DFT results

PBEsol run on Ca1 Ga4 O7 (C2/c), +0.8% uniaxial strain along [100] finished: atomic volume = 13.6 A^3/atom; vs experimental value: unstrained Ca1 Ga4 O7 (C2/c): volume 13.36 Å³/atom (diffraction)
r2SCAN run on Li2Al2SeS3 (P1), P1 order with 58% unlike pairs finished: atomic volume = 20.3 A^3/atom
r2SCAN run on Fe3 Ga1 Mg2 (R-3m) finished: atomic volume = 14.9 A^3/atom
PBEsol run on A15 Cr3Pt (Pm-3n), +1.5% biaxial strain in the (111) plane finished: atomic volume = 12.4 A^3/atom; vs experimental value: unstrained Cr3Pt (Pm-3n): volume 13.03 Å³/atom (diffraction)
PBEsol run on La2 O9 Si1 Ti2 (C2/m) finished: atomic volume = 12.3 A^3/atom; vs experimental value: volume 12.42 Å³/atom (diffraction)
r2SCAN run on Cu2 Ge1 Se1 Te2 (Cmc21) finished: atomic volume = 25.0 A^3/atom
HSE06 run on MgO (Pm-3m) finished: atomic volume = 9.0 A^3/atom; vs experimental value: MgO (Fm-3m): volume 9.34 Å³/atom (300 K, diffraction)
r2SCAN run on C2 Si1 Ta6 (P-6) finished: atomic volume = 14.2 A^3/atom
MS-PBEl run on Ge3 Hg4 Sr1 (P4/mmm) finished: atomic volume = 24.3 A^3/atom
PET-OMat-S (machine-learned potential) run on Tl2SnCl6 (Fm-3m), +0.75% biaxial strain in the (001) plane finished: atomic volume = 30.2 A^3/atom; vs experimental value: unstrained Tl2SnCl6 (Fm-3m): volume 27.53 Å³/atom (diffraction)
r2SCAN run on Cl1 Hg1 I3 In2 Pb1 (P1), Cm order with 42% unlike pairs finished: atomic volume = 36.3 A^3/atom
PET-MAD-S 1.6 (machine-learned potential) run on ordered Sc0.6In0.4N (Immm), +1.5% biaxial strain in the (100) plane finished: atomic volume = 12.1 A^3/atom
PBEsol run on Co2 Ge1 Ni2 Sn1 (Pmc21) finished: atomic volume = 12.3 A^3/atom
PBEsol run on 15R-zinc(II) sulfide finished: atomic volume = 19.2 A^3/atom; vs experimental value: volume 19.85 Å³/atom (15-layer polytype, diffraction)
rev-vdW-DF2 run on B2 Ba1 F2 O3 (P31m) finished: atomic volume = 10.9 A^3/atom
PBEsol run on Co2 Ga3 Mg2 (C2/m), -1% biaxial strain in the (001) plane finished: atomic volume = 15.1 A^3/atom